First-principles data

| Crystal | Symmetry | Case | Functional | Remark | Result | expt. |
|---|---|---|---|---|---|---|
| L12 trinickel silicide | - | - | DFT (r2SCAN) | - | unit cell dimension a 3.465 Å; crystal density 8.153 g/cm³; average nearest-neighbour interatomic distance 2.450 Å | a = 3.507 Å (Cu3Au type), density 7.9 g/cm³ (cubic) |
| Al₄P₃Sb | R3m | -1.2% strain applied along the [0001] axis | DFT (r2SCAN) | - | unit cell dimension a 3.997 Å; c-axis lattice parameter 38.80 Å; crystal density 2.994 g/cm³; average nearest-neighbour interatomic distance 2.388 Å; shortest Sb–neighbor distance in the first coordination shell 2.552 Å; distance from antimony to the furthest atom in its first coordination sphere 2.633 Å | - |
| InAl2NAs2 | P3m1 | - | DFT (r2SCAN) | - | unit cell dimension a 3.859 Å; c-axis lattice parameter 9.370 Å; crystal density 4.572 g/cm³; average nearest-neighbour interatomic distance 2.210 Å; shortest In–neighbor distance in the first coordination shell 2.313 Å; distance from indium to the furthest atom in its first coordination sphere 2.313 Å | - |
| In2AlP2As | Cm | at 1 GPa | hybrid DFT (HSE06) | - | unit cell dimension a 21.28 Å; lattice parameter b 4.101 Å; c-axis lattice parameter 7.103 Å; crystal density 4.471 g/cm³; average nearest-neighbour interatomic distance 2.454 Å; shortest In–neighbor distance in the first coordination shell 2.513 Å | - |
| anatase TiO2 | I41/amd | -1.6% biaxial strain in the (001) plane | DFT (PBEsol) | - | unit cell dimension a 3.713 Å; c-axis lattice parameter 9.816 Å; crystal density 3.920 g/cm³; average nearest-neighbour interatomic distance 1.910 Å; shortest O–neighbor distance in the first coordination shell 1.910 Å; distance from oxygen to the furthest atom in its first coordination sphere 2.004 Å | unstrained TiO2 (anatase, I41/amd): a = 3.782, c = 9.502 Å (single crystal, diffraction), density 3.9 g/cm³ |
| Zn₄S₃Te | R3m | - | DFT (r2SCAN) | - | unit cell dimension a 3.942 Å; c-axis lattice parameter 38.66 Å; crystal density 4.646 g/cm³; average nearest-neighbour interatomic distance 2.363 Å | - |
| half-Heusler NiYSb | - | - | DFT (PBEsol) | - | unit cell dimension a 6.271 Å; crystal density 7.256 g/cm³; average nearest-neighbour interatomic distance 2.715 Å; shortest Y–neighbor distance in the first coordination shell 2.715 Å; distance from yttrium to the furthest atom in its first coordination sphere 2.715 Å | a = 6.312 Å (diffraction) |
| sulfur | Cmcm | at 2 gigapascals | HSE06+D3 | - | unit cell dimension a 9.259 Å; lattice parameter b 5.045 Å; c-axis lattice parameter 3.783 Å; crystal density 2.410 g/cm³; average nearest-neighbour interatomic distance 1.858 Å; shortest S–neighbor distance in the first coordination shell 1.858 Å | S (S8 molecular solid, Fddd) at ambient pressure: density 2.07 g/cm³ (298 K) |
| CuAgO₂ | Pmmm | - | DFT (r2SCAN) | doubtful: two programs disagree under PBEsol | unit cell dimension a 2.821 Å | - |
| ZnS | P3m1 | +1.6% biaxial strain in the (0001) plane | DFT (r2SCAN) | - | unit cell dimension a 3.869 Å; c-axis lattice parameter 24.70 Å; crystal density 4.042 g/cm³; average nearest-neighbour interatomic distance 2.341 Å; shortest S–neighbor distance in the first coordination shell 2.338 Å; distance from sulfur to the furthest atom in its first coordination sphere 2.357 Å | unstrained ZnS (wurtzite 2H, P63mc): density 4.09 g/cm³ (X-ray density) |
| cobalt monogermanide | Pnma | -3% biaxial strain parallel to (010) | DFT (r2SCAN) | - | unit cell dimension a 5.193 Å; lattice parameter b 3.343 Å; c-axis lattice parameter 5.911 Å; crystal density 8.514 g/cm³; average nearest-neighbour interatomic distance 2.319 Å; shortest Co–neighbor distance in the first coordination shell 2.319 Å | unstrained CoGe (Ni3Sn4 type, C2/m): density 8.24 g/cm³ (pycnometric) |
| IrTiLiSi | F4̄3m | - | DFT (r2SCAN) | - | unit cell dimension a 5.955 Å; crystal density 8.651 g/cm³; average nearest-neighbour interatomic distance 2.579 Å; average nearest-neighbor distance around Si (CN = 8) 2.579 Å | - |
| Al₂CuPd | Fm3̄m | - | DFT (r2SCAN) | - | unit cell dimension a 6.014 Å; crystal density 6.837 g/cm³; average nearest-neighbour interatomic distance 2.604 Å | - |
| ditantalum silicide | I4/mcm | - | DFT (r2SCAN) | - | unit cell dimension a 6.172 Å; c-axis lattice parameter 5.044 Å; crystal density 13.48 g/cm³; average nearest-neighbour interatomic distance 2.595 Å | a = 6.157, c = 5.039 Å (Al2Cu type, tetragonal), density 13.54 g/cm³ (tetragonal, X-ray density) |
| magnesium molybdate | P2₁/c | - | hybrid DFT (HSE06) | - | unit cell dimension a 6.034 Å; lattice parameter b 10.28 Å; c-axis lattice parameter 11.89 Å; crystal density 1.924 g/cm³; average nearest-neighbour interatomic distance 1.779 Å; angle β between the conventional lattice vectors a and c 120.4 degrees | - |
| CsSnGaF6 | P1 | -3.6% uniaxial strain along [001] | DFT (PBEsol) | - | unit cell dimension a 5.669 Å; lattice parameter b 5.743 Å; c-axis lattice parameter 5.603 Å; crystal density 4.482 g/cm³; distance from fluorine to the furthest atom in its first coordination sphere 2.209 Å; mean transverse normal strain 0.726 % | - |
| SnTa₅ | Cmmm | - | DFT (r2SCAN) | - | unit cell dimension a 4.614 Å; lattice parameter b 13.73 Å; c-axis lattice parameter 3.494 Å; crystal density 15.36 g/cm³; average nearest-neighbour interatomic distance 2.847 Å | - |
| NiLaCa₂Ba | P4/mmm | - | DFT (r2SCAN) | - | unit cell dimension a 5.902 Å; c-axis lattice parameter 5.344 Å; crystal density 3.703 g/cm³; average nearest-neighbour interatomic distance 3.045 Å; average nearest-neighbor distance around Ba (CN = 12) 4.045 Å | - |
| Zr₂HfSe₃S₃ | P1 | - | r2SCAN+D3(BJ) | - | unit cell dimension a 6.065 Å; lattice parameter b 6.432 Å; c-axis lattice parameter 6.433 Å; crystal density 5.302 g/cm³; average nearest-neighbour interatomic distance 2.586 Å | - |
| Pb₄S₃Se | I4/mmm | - | DFT (r2SCAN) | - | unit cell dimension a 6.030 Å; c-axis lattice parameter 12.05 Å; crystal density 7.610 g/cm³; average nearest-neighbour interatomic distance 2.987 Å | - |
| Cu₂SrS₂ | I4/mmm | - | hybrid DFT (HSE06) | - | unit cell dimension a 3.801 Å; c-axis lattice parameter 12.55 Å; crystal density 5.108 g/cm³; average nearest-neighbour interatomic distance 2.559 Å | - |
| SnKH | Ama2 | - | DFT (PBEsol) | - | unit cell dimension a 4.656 Å; lattice parameter b 13.00 Å; c-axis lattice parameter 5.296 Å; crystal density 3.292 g/cm³; average nearest-neighbour interatomic distance 2.084 Å | - |
| gamma-CsPbI3 | Pnma | +0.5% biaxial strain in the (001) plane | hybrid DFT (HSE06) | - | unit cell dimension a 10.85 Å; lattice parameter b 4.886 Å; c-axis lattice parameter 18.02 Å; crystal density 5.012 g/cm³; average nearest-neighbour interatomic distance 3.343 Å; shortest Cs–neighbor distance in the first coordination shell 3.971 Å | CsPbI3 (Pnma): a = 8.864, b = 12.484, c = 8.578 Å (295 K, diffraction, on the paper's own axes) |
| AsP3 | R3 | - | DFT (r2SCAN) | - | unit cell dimension a 7.915 Å; c-axis lattice parameter 4.549 Å; crystal density 3.388 g/cm³; average nearest-neighbour interatomic distance 2.260 Å | - |